Calculated properties

antifluorite dilithium telluride, +1.2% axial strain in the [111] direction; DFT-PBEsol; calculated lowest direct band-gap energy E<sub>dir</sub>: 3.072 eV
GeSiC<sub>2</sub> (R3m, rhombohedral), -3.6% (11-20) biaxial strain; DFT-PBEsol; polycrystalline shear modulus in the Voigt-Reuss-Hill approximation: 152.4 GPa; polycrystalline Young's modulus (Hill): 375.6 GPa; elastic strain energy: 47.81 meV atom⁻¹; mean in-plane stress σ<sub>∥</sub> (positive = tensile): -19.29 GPa; ν<sub>VRH</sub>: 0.232; longitudinal sound velocity v<sub>l</sub> (polycrystalline): 9.571 km/s
copper tantalum selenide (P-43m, cubic); DFT-PBEsol; frequency of the lowest Γ-point optical mode (negative values denote imaginary frequencies): 71.01 cm^-1; one-third of the trace of the high-frequency dielectric tensor: 7.425; directionally averaged lattice thermal conductivity κ<sub>L</sub> at room temperature: 6.006 W/m·K; isotropic average of the lattice thermal conductivity tensor at room temperature in the absence of isotopic disorder: 6.069 W/m·K; long-wavelength refractive index n<sub>∞</sub> averaged over polarisation directions: 2.725; Δn (n<sub>e</sub> − n<sub>o</sub>): 0.000
half-Heusler titanium nickel stannide (F-43m, cubic), at p = 5 GPa; DFT-PBEsol; atomic volume: 16.3 Å3/atom [expt.: TiNiSn (F-43m) at ambient pressure: volume = 17.47 Å³/atom (diffraction)]